compound & symmetry & case & functional & remark & average volume per atom [Å³ per atom] & experimental value \\
\hline
Hf4CO & Imma & - & DFT-PBEsol & - & 15.4 & - \\
Co4 Mn3 & R-3m & - & DFT-r2SCAN & - & 10.1 & - \\
C6H8B2Te4 & P-1 & at 0.5 GPa & r2SCAN+D3(BJ) & - & 15.7 & - \\
C20H8S2 & P21/c & at 4 GPa & rVV10 & - & 9.0 & C20H8S2 (P21/c) at ambient pressure: volume = 10.75 Å³/atom (173 K, diffraction) \\
Ba2Cu3Se2Te2 & I4/mmm & - & DFT-PBEsol & - & 26.2 & - \\
Al1 As3 Ga4 Sb2 & Imm2 & at 1 GPa & MACE-MPA-0 (machine-learned potential) & - & 25.5 & - \\
Cu1 Pd2 Pt3 & P-3m1 & - & vdW-DF3-opt2 & - & 14.6 & - \\
Ag2SiTe3 & Cm & - & DFT-r2SCAN & - & 30.9 & - \\
Al3 Nb4 & I4/mmm & - & DFT-r2SCAN & - & 17.4 & - \\
Hf1 O8 Si1 Sn2 & Immm & - & DFT-PBEsol & - & 11.2 & - \\
Al2 S3 & I41md & - & mBEEF & - & 24.2 & - \\
ZrIr2Co & P4/mmm & -2.4% biaxial strain in the (100) plane & DFT-r2SCAN & - & 14.2 & - \\
Ag2 Al5 Ti1 & I4/mmm & - & DFT-PBEsol & - & 15.8 & - \\
Hf5ZrC2 & C2 & - & DFT-r2SCAN & - & 18.2 & - \\
B3 V1 & R-3m & - & DFT-PBEsol & - & 7.7 & - \\
B3 In3 N4 P2 & Amm2 & at 15 GPa & r2SCAN+D3(BJ) & - & 12.3 & - \\
F7 Ga1 Rb1 Sc1 & Immm & - & DFT-r2SCAN & - & 13.5 & - \\
As1 La2 N1 & P4/mmm & +1.2% uniaxial strain along [110] & r2SCAN+D3(BJ) & - & 24.6 & - \\
Al1 B2 N3 & C2/m & at 0.5 GPa & rev-vdW-DF2 & - & 10.2 & - \\
Mg2VO3 & Immm & +2% uniaxial strain along [010] & DFT-r2SCAN & - & 9.6 & - \\
O2 Ti1 & P63/mmc & - & rigid-ion Morse (force field) & - & 23.3 & O2 Ti1 (P42/mnm): volume = 10.41 Å³/atom (diffraction) \\
Cu1 Se2 Sr1 & Cmcm & - & DFT-r2SCAN & - & 26.2 & - \\
PbHg4S5 & I4/mmm & - & vdW-DF & - & 24.3 & - \\
Pt2 S3 & R-3m & at 4.5 GPa & r2SCAN+D3(BJ) & - & 16.6 & - \\
W3Se4 & P63/m & - & DFT-r2SCAN & - & 20.6 & - \\
Pb3 Se1 Te2 & Cmmm & - & DFT-r2SCAN & - & 30.2 & - \\
Al1 B5 N6 & P3m1 & - & PET-OMat-S (machine-learned potential) & - & 6.7 & - \\
Bi4 Si1 Te7 & P-3m1 & -1.5% biaxial strain in the (0001) plane & rev-vdW-DF2 & - & 32.5 & - \\
Co21 Ni1 Pt2 & Immm & at 6 GPa & DFT-r2SCAN & - & 11.0 & - \\
B2 CoFe & Pm-3m & - & DFT (LDA) & - & 10.6 & volume = 11.66 Å³/atom (diffraction) \\
Ta2GaSe2 & R-3m & - & r2SCAN+D3(BJ) & - & 19.5 & - \\
In8 Rh1 U2 & P4/mmm & - & DFT-PBEsol & not the ground state & 22.8 & - \\